Computed values

Task: estimate the revPBE result for C15 ZrCo2.
Answer: formation energy -0.31 eV/atom
As measured, ZrCo2 (Fd-3m) has a formation enthalpy of -107 kJ/mol (298 K, direct synthesis calorimetry).

Task: estimate the HSEsol result for CsCl-type YIr (remark: in its own antiferromagnetic order).
Answer: magnetic moment 0.00 μB/atom

Q: What does vdW-DF2 give for C15 ZrCr2 (space group Fd-3m)?
A: The bulk modulus is 165 GPa.
Measurements on it find a bulk modulus of 162 GPa (C15).

Q: What does DFT (r2SCAN) give for C54 TiSi2?
A: The lattice constant a is 4.785 Å, the lattice constant b is 8.232 Å and the lattice constant c is 8.529 Å.
In experiments on it, a = 4.8, b = 8.27, c = 8.55 Å (quoted from Rosenkranz and Frommeyer, on the paper's own axes).

Q: What does PBE0 give for epsilon-TeI4?
A: The lattice constant a is 18.292 Å and the lattice constant c is 12.170 Å.
As measured, it has a = 16.12, c = 11.2 Å (tetragonal, X-ray diffraction).

Task: estimate the optB86b-vdW result for NaCl-type SrTe.
Answer: calculated band gap 1.70 eV
In the lab, it shows a smallest direct gap of 3.6 eV (optical spectroscopy).

Q: What does revTPSS give for pyrite FeS2 (space group Pa-3)?
A: The volume is 12.9 Å³/atom.
In the lab, FeS2 (Pa-3) shows a volume of 13.24 Å³/atom (diffraction).

Task: estimate the hybrid DFT (HSE06) result for Heusler Pd2ZrAl.
Answer: formation energy -0.94 eV/atom

Q: What does RPBE give for L12 ScAl3?
A: The lattice constant a is 4.138 Å.
Experiment gives ScAl3 (Pm-3m) a = 4.106 Å (L12).

Q: What does G0W0 from r2SCAN give for Cd1 I6 Tl4 (space group P4/mnc) (using the r2SCAN-rVV10 relaxed structure)?
A: The calculated band gap is 3.30 eV.
As measured, it has a band gap of 2.8 eV (direct).

Q: What does r2SCANh give for delta-Er2S3 (space group P21/m)?
A: The volume is 23.0 Å³/atom.
As measured, it has a volume of 22.95 Å³/atom (diffraction).

Task: estimate the HSEsol result for Ag1 K2 S4 V1 (space group Fddd).
Answer: lattice constant a 5.736 Å, lattice constant b 12.913 Å and lattice constant c 22.060 Å
In the lab, Ag1 K2 S4 V1 (Fddd) shows a = 5.807, b = 12.939, c = 22.296 Å (diffraction, on the paper's own axes).

Task: estimate the HSE06 with spin-orbit coupling result for P-phase NaNbO3 (space group Pbcm) (geometry: r2SCAN).
Answer: calculated band gap 3.85 eV
Experimentally, NaNbO3 (Pbcm) has a band gap of 3.45 eV (orthorhombic perovskite).

Task: estimate the DD-RSH-CAM with spin-orbit coupling result for Zn3In2S6 (space group P3m1) (on the r2SCAN+rVV10 structure).
Answer: calculated band gap 1.10 eV
When it is measured, the band gap is 2.8 eV (optical absorption).

Task: estimate the PBE0 result for RbBO2 (space group R-3c).
Answer: lattice constant a 13.195 Å and lattice constant c 7.922 Å
When it is measured, a = 13.21, c = 7.78 Å.

Q: What does evGW0 give for RbSc(SeO3)2 (space group P63mc) (on the r2SCAN structure)?
A: The calculated least direct gap is 7.85 eV.
Measurements on it find an optical gap of 4.9 eV (298 K, UV-vis diffuse reflectance).

Q: What does HSE06+D3 give for FeV2O4 (space group Fd-3m) (remark: D3 may have made this false)?
A: The spin moment of Fe is 3.35 μB and the spin moment of V is 1.55 μB.
When it is measured, the ordered moment is 0.85 μB (spinel, for V).

Task: estimate the r2SCAN with independent particles and G0W0's gap result for α-NbO2 (space group I41/a) (on the r2SCAN structure) (remark: at long wavelengths).
Answer: refractive index 2.97 and birefringence 0.286

Task: estimate the DFT (r2SCAN) result for c-BN.
Answer: electronic permittivity 4.45
In the lab, it shows an electronic permittivity of 4.46 (zincblende, 300 K).

Q: What does BEEF-vdW give for MgB4 (space group Pnma)?
A: The formation energy is -0.13 eV/atom.
When it is measured, the formation enthalpy is -105.1 kJ/mol (298 K).

Task: estimate the PBE+U result for rhodochrosite (MnCO3) (remark: in its own antiferromagnetic order).
Answer: magnetic moment 0.00 μB/atom

Q: What does BEEF-vdW give for K1 O10 V4 (space group Cmcm)?
A: The lattice constant a is 3.665 Å, the lattice constant b is 11.498 Å and the lattice constant c is 20.443 Å.
When K1 O10 V4 (Cmcm) is measured, a = 3.678, b = 11.612, c = 18.633 Å (diffraction, on the paper's own axes).

Task: estimate the hybrid DFT (HSE06) result for Ba3MgTa2O9 (space group P-3m1).
Answer: lattice constant a 5.771 Å and lattice constant c 7.091 Å
Measurements on it find a = 5.782, c = 7.067 Å (trigonal).

Q: What does r2SCANh give for Nb3Au (space group Pm-3n)?
A: The volume is 17.7 Å³/atom.
As measured, Nb3Au (Pm-3n) has a volume of 17.66 Å³/atom (diffraction).

Q: What does DFT (PBE) give for A15 Ti3Ir?
A: The spin moment of Ti is 0.00 μB.

Q: What does DFT (LDA) give for chalcopyrite CuGaSe2?
A: The longitudinal speed of sound is 4.59 km/s, the transverse speed of sound is 2.40 km/s and the Debye temperature is 287 K.
Measurements on it find a Debye temperature of 275 K (chalcopyrite).

Task: estimate the r2SCANh result for PtS (space group P42/mmc).
Answer: volume 18.6 Å³/atom
In the lab, it shows a volume of 18.36 Å³/atom (diffraction).

Q: What does PBE0 give for Te1 Yb1 (space group Fm-3m)?
A: The calculated band gap is 2.04 eV.
When it is measured, the band gap is 1.75 eV (upper end of a quoted experimental range).

Q: What does optB88-vdW give for monoclinic CdSiO3?
A: The formation energy is -2.30 eV/atom.
As measured, it has a formation enthalpy of -1189 kJ/mol (monoclinic, 298 K).

Q: What does DFT (PBE) give for sylvanite AgAuTe4?
A: The isotropic shear modulus is 17.1 GPa, the isotropic Young's modulus is 42.5 GPa, the isotropic Poisson's ratio is 0.242, the elastic constant C11 is 53.4 GPa, the elastic constant C12 is 19.6 GPa and the elastic constant C13 is 18.7 GPa.

Q: What does BEEF-vdW give for C15 YIr2?
A: The volume is 18.3 Å³/atom.
Experiment gives it a volume of 17.58 Å³/atom (diffraction).

Task: estimate the revPBE result for LiSrBO3 (space group P21/c).
Answer: lattice constant a 6.787 Å, lattice constant b 6.727 Å, lattice constant c 7.997 Å and cell angle β 124.36 degrees
Experimentally, it has a = 6.476, b = 6.684 Å (diffraction, on the paper's own axes).